First-principles data

formula, symmetry, system, theory, remark, volume [Å³/atom], experimental value
Ba2LaO6Ta, "P4/mmm, #123", -, LDA, -, 16.0, -
ruthenium, -, (0001) in-plane biaxial strain of -1%, PET-OMat-S (machine-learned potential), -, 13.6, unstrained Ru (P63/mmc): volume = 13.57 Å³/atom (diffraction)
AuITe, "P21/c, #14", -, SevenNet-l3i5+D3(BJ) (machine-learned potential), doubtful: it relaxed to a cell whose proportions differ from the given one's by over 8%, 30.1, volume = 32.36 Å³/atom (diffraction)
TiV, "Cmmm, #65", -, PBEsol, -, 14.7, -
hexagonal GST, -, -, r²SCAN+rVV10, -, 30.0, -
BiCa2O6Ta, "Pmm2, #25", -, r²SCAN+rVV10, -, 16.1, -
HfP2S6, Fdd2, -, PET-MAD-S 1.6 (machine-learned potential), -, 27.5, -
titanium dioxide, "P3121, #152", (0001) in-plane biaxial strain of -2%, PBEsol, -, 18.6, "unstrained TiO2 (P42/mnm): volume = 10.39 Å³/atom (300 K, diffraction)"
GaPbTi6, "P-6m2, #187", +1% axial strain in the [11-20] direction, PET-OMat-S (machine-learned potential), -, 17.6, -
Ag2BrI, "Amm2, #38", -, PBEsol, -, 26.2, -
Ge4Hf3Sn, "P-43m, #215", -, MACE-MPA-0 (machine-learned potential), -, 29.0, -
cadmium chromium sulfide thiospinel, -, (001) in-plane biaxial strain of +0.75%, PBE, -, 19.7, unstrained CdCr2S4 (Fd-3m): volume = 19.05 Å³/atom (diffraction)
CuGaAsCl, I212121, -2.4% biaxial strain in the (100) plane, PBE, -, 22.6, -
cubic LaAlO3, Pm-3m, -, PBE+D3, -, 10.9, volume = 11.08 Å³/atom (diffraction)
Hf2IPSn2, "P4mm, #99", -, PBE, -, 22.8, -
B20 cobalt monosilicide, -, -, PBE, -, 11.0, -
CaO6PbTi2, "Pmm2, #25", -, MACE-MPA-0 (machine-learned potential), doubtful: it relaxed to a cell whose proportions differ from the given one's by over 8%, 13.8, -
potassium trisulfide, "Cmc21, #36", -, PET-OMAD-S (machine-learned potential), -, 26.1, volume = 27.08 Å³/atom (diffraction)
C2GePbRe6, "P4/mmm, #123", -, PET-OMat-S (machine-learned potential), -, 14.3, -
lanthanum yttrium oxide, "P3m1, #156", (0001) in-plane biaxial strain of +3%, PBEsol, -, 15.0, -
AlCoNi, "P3m1, #156", -, PBEsol, -, 11.4, -
TiNbO4, Cmmm, -, PBEsol, -, 11.0, -
La2Sn, P63/mmc, -, PBE, -, 32.3, -
antimony telluride, "R-3m, #166", -, SevenNet-0+D3(BJ) (machine-learned potential), -, 31.3, "volume = 31.97 Å³/atom (302 K, diffraction)"